Simulation summary

1. lorandite (TlAsS2): vdW-DF3-opt2 formation energy -0.29 eV per atom
2. calcite-type zinc carbonate: vdW-DF-cx G (polycrystalline average) 55.6 GPa, isotropic modulus of elasticity E 146 GPa, isotropic Poisson ratio ν 0.312, second-order elastic constant C11 256 GPa, second-order elastic constant C12 113 GPa, second-order elastic constant C13 80.0 GPa
3. rock-salt zirconium nitride: revPBE average volume per atom 12.3 Å³/atom; vs lab value: volume = 11.99 Å³/atom (diffraction)
4. MnNi (P4/mmm, #123): PBE0 spin magnetic moment of Mn 3.99 Bohr magnetons, spin magnetic moment of Ni 1.11 Bohr magnetons; vs lab value: MnNi (CuAu (L1_0) type, P4/mmm): ordered moment = 4 μB (for Mn, 77 K, neutron diffraction)
5. clinopyroxene CaFeSi2O6: PBE+D3 (remark: in its own antiferromagnetic order) total magnetic moment per atom 0.00 μ_B/atom
6. orthorhombic yttrium barium copper oxide: vdW-DF3-opt2 formation energy -2.04 eV per atom; vs lab value: formation enthalpy = -2660 kJ/mol (solution calorimetry)
7. lithium thioindate (LiInS2) (Pna21, #33): PBE formation energy -0.95 eV per atom
8. spinel CuRh2S4: LAK formation energy -0.61 eV per atom
9. C54 TiSi2 (Fddd): revTPSS G (polycrystalline average) 123 GPa, isotropic modulus of elasticity E 293 GPa, isotropic Poisson ratio ν 0.190, second-order elastic constant C11 350 GPa, second-order elastic constant C12 31.7 GPa, second-order elastic constant C13 85.4 GPa; vs lab value: shear modulus = 116.9 GPa (single crystal, Hill average of Nakamura's measured elastic constants), Young's modulus = 255.6 GPa (orthorhombic), Poisson's ratio = 0.24
10. orthorhombic lanthanum ferrite: AM05 average volume per atom 11.2 Å³/atom; vs lab value: volume = 12.14 Å³/atom (275 K, diffraction)
11. spinel ZnCr2Se4: r²SCAN+rVV10 cohesive energy 3.72 eV per atom
12. chalcopyrite AgFeSe2: r²SCAN+rVV10 cohesive energy 3.66 eV per atom